Simulation summary

rVV10 run on TiSn₂NbS₈ [No. 156] finished: bulk modulus = 40 GPa
PBEsol run on Sr₂Ni₂As₂N [No. 12] finished: bulk modulus = 68 GPa
PBEsol run on Cd₂MnPN₄ [No. 38], in the unit cell of Zn₂MnPN₄ finished: bulk modulus = 308 GPa
rVV10 run on SiAs [R3m], on the lattice of SiP finished: bulk modulus = 66 GPa
MACE-MPA-0 (machine-learned potential) run on lanthanum chromate(V) (LaCrO₄) [No. 15] finished: bulk modulus = 119 GPa
SevenNet-l3i5 (machine-learned potential) run on Mg₂Co₂Si [No. 127] finished: bulk modulus = 104 GPa
PET-OMat-S (machine-learned potential) run on Ru₈Ni [No. 139] finished: bulk modulus = 277 GPa
r²SCAN run on Ti2PtNiCu2Al2 [P-4m2] finished: bulk modulus = 172 GPa
LDA run on TiMnS8 [P422] finished: bulk modulus = 85 GPa
PET-MAD-S 1.6 (machine-learned potential) run on PbSn4Se5 [R-3m] finished: bulk modulus = 49 GPa
PET-OMAD-S (machine-learned potential) run on Ba₃Sr₃Zn₂CdGe₃ [No. 44] finished: bulk modulus = 31 GPa
PET-OMAD-S (machine-learned potential) run on AsInS₂ [No. 160] (remark: doubtful: it relaxed to a cell whose proportions differ from the given one's by over 8%) finished: bulk modulus = 36 GPa
PBEsol run on Tl2MgBr2Cl2 [I4/mmm] finished: bulk modulus = 27 GPa
PBEsol run on Ba4AsTe2Br [I4/mmm] finished: bulk modulus = 30 GPa
MACE-MPA-0 (machine-learned potential) run on Sc₃Sb₂Te [No. 15] finished: bulk modulus = 63 GPa
MACE-MPA-0 (machine-learned potential) run on Mg₃Y₃PtCoAl [No. 174] finished: bulk modulus = 60 GPa
PET-OMat-S (machine-learned potential) run on RhMgIn₃ [No. 221] finished: bulk modulus = 52 GPa
PBEsol run on Sr2CrO3H [Immm] (remark: not the ground state) finished: bulk modulus = 121 GPa
MACE-MPA-0 (machine-learned potential) run on CoAu₅In₂ [No. 25] finished: bulk modulus = 108 GPa
PET-OMat-S (machine-learned potential) run on CoCu₂Al₂ [No. 44] finished: bulk modulus = 129 GPa
rev-vdW-DF2 run on zinc-blende cadmium selenide [No. 216] finished: bulk modulus = 48 GPa [observed: CdSe (P63mc): bulk modulus 53.4 GPa]
PET-OMAD-S (machine-learned potential) run on Nb₈Pb [No. 139] finished: bulk modulus = 142 GPa
MACE-MPA-0 (machine-learned potential) run on Ta7Pd6 [R-3m] finished: bulk modulus = 231 GPa
PBEsol run on lanthanum hexaboride (LaB₆) [No. 123], in the unit cell of PuB₆ finished: bulk modulus = 208 GPa [observed: unstrained LaB6 (CaB6 type, Pm-3m): bulk modulus 164 GPa]
MACE-MPA-0 (machine-learned potential) run on MnFe₄ [No. 12] finished: bulk modulus = 131 GPa
LDA run on TiCoP [F-43m] finished: bulk modulus = 215 GPa
r²SCAN run on LaAu₅ [No. 216] finished: bulk modulus = 121 GPa
PBEsol run on Mg₃Ga₂O₆ [No. 160] finished: bulk modulus = 151 GPa
PET-MAD-S 1.6 (machine-learned potential) run on SrPd2Si2 [P4/nmm] finished: bulk modulus = 98 GPa
SevenNet-0 (machine-learned potential) run on Sr2RuCoO6 [C2/m] finished: bulk modulus = 109 GPa
PET-OMat-S (machine-learned potential) run on TiTa2NiSi4 [Pmm2] finished: bulk modulus = 160 GPa
PBEsol run on ordered Mg₀.₂₅Zn₀.₇₅Pt [No. 139] finished: bulk modulus = 185 GPa